First-principles data

Cd4Hg3ZnS8 (No. 6) by PBE0 -> calculated max. energy gap near EF 2.008 eV, calculated HOMO-LUMO gap 2.008 eV
NaBS2 (R-3c) by vdW-DF-C09 -> calculated max. energy gap near EF 2.542 eV, calculated HOMO-LUMO gap 2.542 eV
As2SSe2 (No. 2), Pb replacing As (PbAs) (next to 3 Se), substituted fraction x = 1/12 by HSE06+D3(BJ) -> calculated max. energy gap near EF 0.473 eV, calculated HOMO-LUMO gap 0.000 eV [expt.: undoped As2SSe2 (amorphous): optical gap = 1.94 eV]
CdZn7O8 (No. 25) by DFT-HSE06 -> calculated max. energy gap near EF 2.105 eV, calculated HOMO-LUMO gap 2.105 eV
HgB2C8N8 (No. 164) by HSE06+D3(BJ) -> calculated max. energy gap near EF 6.405 eV, calculated HOMO-LUMO gap 6.405 eV
YInSe2 (No. 160), neutral In-on-Se antisite (InSe) (3-fold site), cell size N_atoms = 28 by MS-PBEl (remark: doubtful: the moment doesn't fit the electron count, so bands are partly filled on this k-mesh) -> calculated max. energy gap near EF 0.477 eV, calculated HOMO-LUMO gap 0.000 eV
GeSi7 (No. 12), Sb replacing Ge (SbGe), substituted fraction x = 1/6 by DFT-r2SCAN (remark: doubtful: the cells may differ in a second way, such as a distortion that only some of them made, so their differences needn't come from the stated change) -> calculated max. energy gap near EF 0.523 eV
K2MgC2O6 (R-3m), Ag substituting for Mg, 1 in 4 by DFT-PBEsol (remark: doubtful: the moment doesn't fit the electron count, so bands are partly filled on this k-mesh) -> calculated max. energy gap near EF 3.849 eV, calculated HOMO-LUMO gap 0.000 eV
SrScPO (Pmc21), neutral O interstitial, 32-atom cell by rev-vdW-DF2 -> calculated max. energy gap near EF 1.431 eV, calculated HOMO-LUMO gap 1.431 eV
copper indium telluride (No. 122) by DFT-HSE06 -> calculated max. energy gap near EF 1.065 eV, calculated HOMO-LUMO gap 1.065 eV [expt.: band gap = 0.96 eV (approximate)]
Sn3GeO8 (No. 47) by DFT-PBEsol -> calculated max. energy gap near EF 0.714 eV, calculated HOMO-LUMO gap 0.714 eV
Y2GeO5 (C2/c) by DD-r2SCANH -> calculated max. energy gap near EF 7.277 eV, calculated HOMO-LUMO gap 7.277 eV
CaSc4NiO8 (No. 160), neutral Ni vacancy (VNi), cell size N_atoms = 56 by DFT-PBEsol (remark: doubtful) -> calculated max. energy gap near EF 0.858 eV
LiH2SeI (No. 51) by DFT-r2SCAN -> calculated max. energy gap near EF 3.767 eV, calculated HOMO-LUMO gap 3.767 eV
SrYAgSe3 (No. 11), neutral Sr vacancy (VSr), cell size N_atoms = 24 by DFT (LDA) -> calculated max. energy gap near EF 0.976 eV, calculated HOMO-LUMO gap 0.000 eV
Mg6ZrO8 (Fm-3m), Se substituting for O (5-fold site), 1 in 32 by DFT-r2SCAN -> calculated max. energy gap near EF 3.921 eV, calculated HOMO-LUMO gap 3.921 eV
Bi4Sb2Se3Te6 (No. 156) by SCAN -> calculated max. energy gap near EF 0.320 eV, calculated HOMO-LUMO gap 0.320 eV
wattersite CrHg5O6, Ag replacing Hg (AgHg) (site 1 of 3), substituted fraction x = 1/10 by DFT-r2SCAN -> calculated max. energy gap near EF 0.383 eV, calculated HOMO-LUMO gap 0.383 eV
Cu2FeSnS4 (I-42m) by DFT-r2SCAN (remark: not the ground state) -> calculated max. energy gap near EF 0.268 eV, calculated HOMO-LUMO gap 0.268 eV [expt.: band gap = 1.32 eV (tetragonal stannite, powder, UV-Vis-NIR absorption)]
In2GaAl3Sb6 (No. 1), neutral Ga-on-In antisite (GaIn) (site 2 of 2), cell size N_atoms = 36 by DFT-HSE06 -> calculated max. energy gap near EF 1.157 eV, calculated HOMO-LUMO gap 1.157 eV
epsilon-indium monoselenide, Cr replacing Se (CrSe) (site 1 of 2), substituted fraction x = 1/16 by DFT-HSE06 (remark: doubtful: the moment doesn't fit the electron count, so bands are partly filled on this k-mesh) -> calculated max. energy gap near EF 0.405 eV, calculated HOMO-LUMO gap 0.000 eV, total spin moment per cell 4.5 μ_B, maximum atom-resolved spin moment 4.097 μ_B [expt.: undoped InSe (P-6m2): band gap = 1.31 eV (4 K, near-band-edge photoluminescence peak)]
Lu2Si2O7 (C2/m), Ta substituting for Lu, 12.5% Ta by mBEEF -> calculated max. energy gap near EF 4.119 eV, calculated HOMO-LUMO gap 0.680 eV [expt.: undoped Lu2Si2O7 (C2/m): optical gap = 7.15 eV (10 K, exciton peak in synchrotron VUV luminescence excitation)]
K2HfTeO6 (Fm-3m), Ta substituting for Hf, 1 in 4 by DFT-PBEsol -> calculated max. energy gap near EF 1.630 eV, calculated HOMO-LUMO gap 0.000 eV
Mo2STe3, Bi substituting for Te (site 2 of 3) in a sheet, 1 in 18 by DFT (LDA) -> calculated max. energy gap near EF 0.878 eV, calculated HOMO-LUMO gap 0.000 eV